Formula & Space group & Case & observed & Method & Remark & net spin moment [μB per atom] \\
\hline
cubic intermetallic Ni$_{7}$Au & Fm$\bar{3}$m, #225 & - & - & SCAN & - & 0.70 \\
Cs2BaMnBr6 & P-3m1 & - & - & rSCAN & - & 0.50 \\
monoclinic intermetallic Ti$_{2}$Ag$_{3}$ & C2/m, #12 & - & - & AM05 & - & 0.45 \\
MoVS2Se2 & P-6m2 & - & - & BEEF-vdW & doubtful: it relaxed to a cell whose proportions differ from the given one's by over 8% & 0.15 \\
tetragonal Fe$_{2}$C (iron carbide) & I4/mcm, #140 & - & Fe2C (ε): saturation moment per atom 1.15 μB & PBEsol & - & 1.05 \\
MnCoRuSn & Pmmm & - & - & HSEsol & - & 1.29 \\
tetragonal Cs$_{2}$RuBr$_{5}$Cl & I4mm, #107 & - & - & r2SCAN & - & 0.22 \\
orthorhombic intermetallic NiPd$_{5}$ & Cmmm, #65 & - & - & v2-sregTM & - & 0.42 \\
Heusler MnCo$_{2}$Sn & - & - & net moment 1.26 μB/atom (at 5 K, by SQUID magnetometry, on a polycrystal) & mBEEF & - & 1.32 \\
monoclinic intermetallic FePt$_{2}$Ni$_{2}$ & C2/m, #12 & - & - & OFR2 & - & 0.91 \\
hexagonal Gd2O3 & P-3m1 & +1.12% shear strain between [1-100] and [0001] & - & HSE06 & - & 2.80 \\
PrFe2 & Fd-3m & - & - & PBEsol & doubtful & 0.35 \\
tetragonal MnFe$_{2}$ZnN (manganese iron zinc nitride) & P4/mmm, #123 & +1% biaxial strain in the (110) plane & - & r2SCAN+rVV10 & - & 1.63 \\
trigonal ordered VS$_{0.5}$Te$_{1.5}$ & P$\bar{3}$m1, #164 & - & - & optPBE-vdW & - & 0.27 \\
triclinic CrWCl$_{4}$F$_{2}$ & P$\bar{1}$, #2 & - & - & HISS & - & 0.25 \\
L12 MnPt$_{3}$ & Pm$\bar{3}$m, #221 & +1.6% biaxial strain in the (110) plane & unstrained MnPt3 (Cu3Au type, Pm-3m): saturation moment per atom 1.03 μB (77 K) & WC & - & 1.07 \\
triclinic LaNiO$_{4}$ (lanthanum nickel oxide) & P$\bar{1}$, #2 & +2% uniaxial strain along [001], other dimensions held & - & PBEsol & - & 0.16 \\
rhombohedral CoCr$_{2}$SnO$_{6}$ (cobalt chromium tin oxide) & R3, #146 & - & - & HISS & - & 0.30 \\
Heusler NbCo$_{2}$Al & - & -0.8% biaxial strain in the (001) plane & unstrained NbCo2Al (L2_1, Fm-3m): saturation moment per atom 0.338 μB & r2SCAN & - & 0.50 \\
hexagonal intermetallic NiCu & P$\bar{6}$m2, #187 & on the lattice of PdCu & - & LDA & - & 0.10 \\
tetragonal SrMnCuP$_{2}$ (strontium manganese copper phosphide) & I$\bar{4}$m2, #119 & - & - & r2SCAN & not the ground state & 0.80 \\
Lu2MnCo2 & Immm & on the lattice of Y2MnCo2 & - & PBEsol & - & 0.64 \\
MoVS4 & P-6m2 & - & - & rMS-RPBEl & - & 0.16 \\
tetragonal intermetallic FeCoNi$_{2}$ & P4/mmm, #123 & - & - & AM05 & - & 1.39 \\